How well do first-principles methods describe Zr9Pd11 (I4/m)?

Lattice constant a: calculated: r²SCAN 10.4 Å | experiment: 10.31 Å
Lattice constant c: calculated: r²SCAN 6.817 Å | experiment: 6.94 Å